{"compound": "CaZn₅O₆ (calcium zinc oxide)", "space_group": "P3m1, no. 156", "method": "revPBE+D3(BJ)", "formation energy [eV/atom]": -1.55}
{"compound": "RhFe4", "space_group": "R-3m", "method": "PET-OMat-S (machine-learned potential)", "elastic constant C44 [GPa]": 59.54}
{"compound": "Hf₃Mo₂CrN₆ (hafnium molybdenum chromium nitride)", "space_group": "P3m1, no. 156", "method": "DFT-r2SCAN", "remark": "not the ground state", "density of states within about 0.4 eV of the Fermi level [states/eV per atom]": 0.326, "spin polarisation near the Fermi level [%]": 4.60, "largest spin moment on one atom [μB]": 2.148}
{"compound": "ordered Sn₀.₇₅Si₀.₂₅C", "space_group": "P-43m, no. 215", "system": "(001) biaxial strain, ε = -2.4%", "method": "DFT-PBE", "energy relative to the unstrained cell [meV/atom]": 13.91, "mean in-plane stress, positive in tension [GPa]": -6.508}
{"compound": "wurtzite ZnO", "system": "+2% axial strain along [11-20] at fixed cross-section", "method": "Tersoff (force field)", "lowest optical phonon at the zone centre (negative if imaginary) [cm⁻¹]": 136.8}
{"compound": "BaPd2PAs", "space_group": "P4/mmm", "system": "+2% biaxial strain in the (001) plane", "method": "DFT-PBEsol", "volume [Å³/atom]": 21.2}
{"compound": "intermetallic W₂CoGa", "space_group": "Fm-3m, no. 225", "method": "WC", "magnetic moment [μB/atom]": 0.29}
{"compound": "TiSiC₂", "space_group": "P3m1, no. 156", "method": "DFT-PBE", "remark": "doubtful: it includes the strain energy of another functional's geometry", "formation energy [eV/atom]": -0.15}
{"compound": "wurtzite CdS", "space_group": "P6₃mc, no. 186", "system": "shear strain of +6.75% between the [0001] and [1-100] directions", "method": "DFT-r2SCAN", "lowest optical phonon at the zone centre (negative if imaginary) [cm⁻¹]": 41.78}
{"compound": "VCrCl6", "system": "sheet, +0.75% biaxial strain in its plane", "method": "DFT-PBEsol", "work function [eV]": 5.81}
{"compound": "ordered In₀.₇₅Al₀.₂₅P", "space_group": "R3m, no. 160", "method": "PET-OMAD-S (machine-learned potential)", "volume [Å³/atom]": 24.1}
{"compound": "NiAs-type BaO", "measured": "BaO (cubic): static permittivity = 34 (at 1 MHz)", "method": "DFT-r2SCAN", "static dielectric constant": 23.4}
{"compound": "CdZn6O7", "space_group": "C2/m", "method": "DFT-PBE", "formation energy [eV/atom]": -1.21}
{"compound": "stannite-type Cu₂HgSnSe₄", "measured": "volume = 24.25 Å³/atom (diffraction)", "method": "DFT-PBEsol", "volume [Å³/atom]": 24.2}
{"compound": "rock-salt PbSe", "space_group": "Fm-3m", "measured": "band gap = 0.28 eV (cubic)", "method": "GW (G0W0@PBE)", "calculated band gap [eV]": 0.78}
{"compound": "YSc₅GaN₇ (yttrium scandium gallium nitride)", "space_group": "Cm, no. 8", "method": "PET-OMAD-S+D3(BJ) (machine-learned potential)", "bulk modulus [GPa]": 197}
{"compound": "Hf₃Se₅S", "system": "2D sheet, +0.8% in-plane biaxial strain", "method": "HSE06@PBE", "calculated smallest direct gap [eV]": 2.488}
{"compound": "GeInSbTe4", "system": "sheet", "method": "DFT-r2SCAN", "ionization potential [eV]": 5.14}
{"compound": "intermetallic MnRu₄", "space_group": "R-3m, no. 166", "method": "DFT-PBE", "calculated band gap [eV]": 0.00}
{"compound": "ZnSnCSe", "space_group": "I2₁2₁2₁, no. 24", "system": "+1.5% axial strain along [010] at fixed cross-section", "method": "DFT-PBE", "mean distance to the nearest neighbour [Å]": 2.245, "shortest distance from C to its first shell of neighbours [Å]": 2.071, "longest distance from C to its first shell of neighbours [Å]": 2.194}
{"compound": "Bi₂RuFeO₆ (bismuth ruthenium iron oxide)", "space_group": "R3, no. 146", "system": "uniaxial strain ∥ [0001]: +0.8%", "method": "DFT-PBEsol", "remark": "doubtful", "energy relative to the unstrained cell [meV/atom]": 0.060, "uniaxial stress, positive in tension [GPa]": 0.478}
{"compound": "ZrSn3S8", "space_group": "R-3m", "method": "PET-OMAD-S (machine-learned potential)", "shear modulus (Hill average) [GPa]": 27.62, "Young's modulus (Hill average) [GPa]": 67.54, "elastic constant C11 [GPa]": 84.59, "elastic constant C12 [GPa]": 23.53, "elastic constant C13 [GPa]": 17.01, "elastic constant C33 [GPa]": 81.66}
{"compound": "WS₂ (tungsten sulfide)", "space_group": "P6₃/mmc, no. 194", "system": "(0001) biaxial strain, ε = +1.5%", "measured": "unstrained WS2 (C7, P63/mmc): density = 7.5 g/cm³; unstrained WS2 (P63/mmc): a = 3.159 Å (synchrotron powder XRD)", "method": "PBE+D3(BJ)", "lattice constant a [Å]": 3.201, "lattice constant c [Å]": 12.08, "density [g/cm³]": 7.678, "mean distance to the nearest neighbour [Å]": 2.417, "shortest distance from S to its first shell of neighbours [Å]": 2.417, "longest distance from S to its first shell of neighbours [Å]": 2.417}
{"compound": "InBAl₂As₄", "space_group": "Pm, no. 6", "method": "DFT (LDA)", "lattice constant a [Å]": 5.594, "lattice constant b [Å]": 3.859, "lattice constant c [Å]": 7.796, "density [g/cm³]": 4.729, "mean distance to the nearest neighbour [Å]": 2.283, "β of the conventional cell [°]": 90.09}
{"compound": "ordered Sn₀.₂₅Si₀.₅Ge₀.₂₅O₂", "space_group": "C2, no. 5", "system": "+3.6% axial strain along [010] at fixed cross-section", "method": "PET-OMat-S (machine-learned potential)", "energy relative to the unstrained cell [meV/atom]": 2.181, "uniaxial stress, positive in tension [GPa]": 1.231}
{"compound": "antifluorite Li2S", "space_group": "Fm-3m", "method": "DFT-r2SCAN", "calculated band gap [eV]": 3.88}
{"compound": "cubic MgPb₂TeO₆", "method": "DFT-r2SCAN", "formation energy [eV/atom]": -1.62}
{"compound": "ordered Ta₀.₅Nb₀.₅O₂", "space_group": "Pmmm, no. 47", "system": "uniaxial strain ∥ [010]: -0.5%", "method": "rev-vdW-DF2", "density of states within about 0.4 eV of the Fermi level [states/eV per atom]": 0.422}
{"compound": "ordered WS₀.₇₅Se₁.₂₅", "space_group": "P3m1, no. 156", "system": "(0001) biaxial strain, ε = +2%", "method": "PBE+D3(BJ)", "strain normal to the (0001) plane [%]": -0.708}
{"compound": "Hf2VS6", "system": "sheet", "method": "DFT-PBEsol", "spin polarisation near the Fermi level [%]": 93.87}
{"compound": "Lu₂Si₂O₇", "space_group": "P2₁/m, no. 11", "method": "r2SCAN+D3(BJ)", "remark": "doubtful", "hole mass (harmonic mean over directions) [m_e]": 2.371}
{"compound": "Ag₃Pd₃AuSb (silver palladium gold antimonide)", "space_group": "Pmmm, no. 47", "method": "PET-OMAD-S (machine-learned potential)", "bulk modulus [GPa]": 142}